{"compound": "In3MgNi2Rh2", "space_group": "Fmmm", "method": "r²SCAN", "D(E) averaged from about 0.4 eV below to about 0.4 eV above E_F [states/eV per atom]": 0.516, "largest normal-mode wavenumber at the simulation cell's Brillouin-zone center [cm⁻¹]": 293.9, "energy of mixing ΔE_mix (reference states: RhNiMg2 and RhNiIn2, both in space group P4/mmm) [meV/atom]": -49.69}
{"compound": "AuPdO2", "space_group": "P2/m", "method": "TM", "D(E) averaged from about 0.4 eV below to about 0.4 eV above E_F [states/eV per atom]": 0.292}
{"compound": "GaSr3O", "space_group": "Pm-3m", "method": "PBEsol", "D(E) averaged from about 0.2 eV below to about 0.2 eV above E_F [states/eV per atom]": 1.010, "direction-averaged Drude plasma frequency [eV]": 2.784, "ρ_0λ averaged over transport directions [10⁻¹⁶ Ω m²]": 20.86}
{"compound": "ordered GaP0.25As0.5Sb0.25", "space_group": "Pmm2", "method": "PBEsol", "G_H [GPa]": 41.63, "VRH Young's modulus [GPa]": 103.5, "Poisson's ratio ν_H in the Hill approximation": 0.243, "empirical-model Hv [GPa]": 6.286, "isotropic aggregate V_P [km s⁻¹]": 4.870}
{"compound": "SnSTe", "space_group": "P63mc", "method": "HSEsol", "calculated band gap E_g [eV]": 0.00}
{"compound": "CaF2-type cobalt disilicide", "system": "-3% uniaxial strain along [111], other dimensions held", "method": "PBEsol", "D(E) averaged from about 0.2 eV below to about 0.2 eV above E_F [states/eV per atom]": 0.331, "average Fermi velocity [10⁵ m/s]": 7.560, "direction-averaged Drude plasma frequency [eV]": 6.563, "free-carrier plasma energy in the ab plane [eV]": 6.521, "unscreened plasma frequency along c [eV]": 6.647, "ρ_0λ averaged over transport directions [10⁻¹⁶ Ω m²]": 9.134, "experiment": "unstrained CoSi2 (Fm-3m): plasma energy 5.8 eV (optical)"}
{"compound": "wurtzite GaP", "space_group": "P63mc", "system": "-1.5% biaxial strain in the (11-20) plane", "method": "B3LYP", "calculated lowest direct bandgap [eV]": 2.473, "experiment": "GaP (P63mc): band gap 2.19 eV (nanostructure, film, 10 K, photoluminescence excitation)"}
{"compound": "CaGe2Ir2", "space_group": "I4/mmm", "method": "LDA", "D(E) averaged from about 0.2 eV below to about 0.2 eV above E_F [states/eV per atom]": 0.653}
{"compound": "In2ScLa5N2", "space_group": "I4/mmm", "method": "PET-OMat-S (machine-learned potential)", "bulk modulus [GPa]": 68}
{"compound": "B2 RhGa", "space_group": "Pm-3m", "method": "MACE-MPA-0 (machine-learned potential)", "remark": "without LO-TO splitting", "ω_max(Γ) [cm⁻¹]": 159}
{"compound": "CuPt2W", "space_group": "P4/mmm", "system": "+1.5% biaxial strain in the (100) plane, other dimensions held", "method": "PET-OMAD-S (machine-learned potential)", "lowest optical phonon frequency at Γ (imaginary shown as negative) [cm⁻¹]": 91.26}
{"compound": "MoSnS4", "space_group": "R3m", "method": "HSE06+D3(BJ)", "atomic volume [Å³/atom]": 18.8}
{"compound": "ScCuSe2", "space_group": "I-42d", "method": "PET-OMat-S (machine-learned potential)", "enthalpy of formation [eV/atom]": -0.97}
{"compound": "POFCl2", "space_group": "P21/c", "method": "r2SCAN+D3(BJ)", "a-axis lattice constant [Å]": 9.315, "lattice constant b [Å]": 5.540, "c-axis length [Å]": 9.055, "calculated density [g/cm^3]": 2.155, "mean nearest-neighbor separation [Å]": 1.682, "β angle of the conventional unit cell [degrees]": 115.5}
{"compound": "V2TaSiC4", "space_group": "P3m1", "system": "+2% biaxial strain in the (10-10) plane, other dimensions held", "method": "r2SCAN+SOC", "D(E) averaged from about 0.2 eV below to about 0.2 eV above E_F [states/eV per atom]": 0.598, "strain energy [meV/atom]": 14.12, "mean in-plane stress σ_∥ (positive = tensile) [GPa]": 9.160}
{"compound": "Nb6Mn4CoPd", "space_group": "I4/mmm", "method": "PET-OMat-S (machine-learned potential)", "remark": "without LO-TO splitting", "ω_max(Γ) [cm⁻¹]": 269}
{"compound": "ordered Ba0.5Sr2.5SiO5", "space_group": "Fmm2", "method": "r2SCAN+D3(BJ)", "enthalpy of formation [eV/atom]": -3.25}
{"compound": "GaIn4N5", "space_group": "Imm2", "method": "r²SCAN", "atomic volume [Å³/atom]": 14.7}
{"compound": "SnZrHfSe6", "space_group": "P312", "system": "-1.5% biaxial strain in the (0001) plane", "method": "r2SCAN+D3(BJ)", "remark": "without LO-TO splitting", "ω_max(Γ) [cm⁻¹]": 250}
{"compound": "Ga4BSb5", "space_group": "R3m", "method": "PBEsol", "C33 [GPa]": 124.3, "C44 [GPa]": 31.16, "Poisson's ratio ν_H in the Hill approximation": 0.253, "empirical-model Hv [GPa]": 5.147, "isotropic aggregate V_P [km s⁻¹]": 4.265, "transverse sound velocity v_t of the polycrystalline aggregate [km s⁻¹]": 2.452}
{"compound": "Ti2Pd2GeSi", "space_group": "R3m", "system": "+2.4% biaxial strain in the (0001) plane", "method": "HSEsol", "calculated lowest direct bandgap [eV]": 1.544}
{"compound": "CdSiN2", "space_group": "I-42d", "system": "at 8 GPa", "method": "BLYP+D3(BJ)", "atomic volume [Å³/atom]": 11.5}
{"compound": "Sn2Si2CGe3", "space_group": "Amm2", "system": "-1.5% uniaxial strain along [001]", "method": "r²SCAN", "longest center-to-vertex distance in the Ge coordination polyhedron [Å]": 2.588, "average transverse strain [%]": 0.443}
{"compound": "BaSi6N8O", "space_group": "Imm2", "system": "at 3 GPa", "method": "B3LYP", "calculated band gap E_g [eV]": 6.10}
{"compound": "Rb2CaMgBi2", "space_group": "P-4m2", "method": "AM05+SOC", "enthalpy of formation [eV/atom]": -0.54}
{"compound": "Ga3ZnZr2", "space_group": "R-3m", "method": "vdW-DF2", "atomic volume [Å³/atom]": 18.5}
{"compound": "TaB2F8", "space_group": "C2/m", "method": "r2SCAN+D3(BJ)", "remark": "without LO-TO splitting", "ω_max(Γ) [cm⁻¹]": 1279}
{"compound": "Zn5LaP", "space_group": "P4/mmm", "method": "HSE06", "enthalpy of formation [eV/atom]": -0.03}
{"compound": "Nb4Ir4Ga2BiSb", "space_group": "I-4", "method": "HSE06", "enthalpy of formation [eV/atom]": -0.67}
{"compound": "AgMgCa", "space_group": "I4mm", "method": "LDA", "atomic volume [Å³/atom]": 22.5}
{"compound": "RuTa3", "space_group": "Pm-3n", "method": "HISS", "calculated band gap E_g [eV]": 0.00}
{"compound": "PdCo3Ni2", "space_group": "P-6m2", "method": "r²SCAN", "atomic volume [Å³/atom]": 11.5}